{"compound": "rubidium gadolinium telluride (RbGdTe₄)", "space_group": "P4/nbm", "method": "DFT (r2SCAN)", "max. atomic spin moment ms [μB]": 6.796}
{"compound": "rubidium hydrogen sulfide (RbHS)", "space_group": "Cmcm", "system": "neutral S self-interstitial (Sᵢ), 24-atom cell", "method": "MS0", "computed max. energy gap near EF [eV]": 3.584, "computed ε(lowest unoccupied) − ε(highest occupied) [eV]": 3.584}
{"compound": "AgSe₂NbO₇", "space_group": "Cmcm", "measured": "a = 10.813, b = 7.792, c = 7.363 Å (293 K, diffraction, on the paper's own axes)", "method": "r²SCAN+D3(BJ)", "length of lattice vector a [angstrom]": 10.74, "unit-cell parameter b [angstrom]": 7.776, "length of lattice vector c [angstrom]": 7.291}
{"compound": "Ba-Sn-Bi compound Ba₃Sn₈Bi", "space_group": "P3m1", "method": "DFT-PBEsol", "ΔEf [eV per atom]": -0.47}
{"compound": "Mg₄TiSiO₈", "space_group": "C2/m", "system": "neutral O self-interstitial (Oᵢ), 28-atom cell", "method": "B1WC", "computed max. energy gap near EF [eV]": 4.600, "computed ε(lowest unoccupied) − ε(highest occupied) [eV]": 4.600}
{"compound": "Ta-Fe-Pt compound Ta₄FePt", "space_group": "P4/mcc", "system": "(101) face, 7.9 Å film", "method": "hybrid DFT (HSE06)", "N(E) within ~0.2 eV of EF [states/eV per atom]": 0.602}
{"compound": "Sc-Au-Hg-Al compound Sc₄Au₂HgAl", "space_group": "C2/m", "method": "DFT (r2SCAN)", "V/N [A^3/atom]": 20.0}
{"compound": "Hf-Co-Zn compound HfCo₆Zn₅", "system": "thin (010)-oriented layer, about 12 Å thick ({110} on the underlying cubic axes), with In for the outermost Zn", "method": "WC", "remark": "doubtful", "spin polarisation of the electronic states near the Fermi level [%]": -42.35, "max. atomic spin moment ms [μB]": 0.295}
{"compound": "Pb₄SeTe₃", "space_group": "Pmmm", "system": "Bi incorporated on the Pb sublattice (Bi_Pb) (site 2 of 3), 1 in 16", "method": "MACE-MPA-0 (machine-learned potential)", "substitution energy [eV]": 0.49}
{"compound": "In2PbF4", "space_group": "I4/mmm", "system": "sheet, 4 layers", "method": "vdW-DF3-opt1", "ionisation energy [eV]": 4.91}
{"compound": "Rh-Au-Cu-Zn compound RhAuCuZn", "space_group": "F4̄3m", "system": "(110) face, 8.5 Å film", "method": "r²SCAN+D3(BJ)+SOC", "N(E) within ~0.2 eV of EF [states/eV per atom]": 0.349}
{"compound": "Ru-Rh-Pt compound Ru₂Rh₃Pt₄", "space_group": "C2/m", "system": "(100) face, 10.9 Å film", "method": "HSEsol", "remark": "doubtful: it includes the strain energy of another functional's geometry", "surface energy σ [J/m2]": 3.29}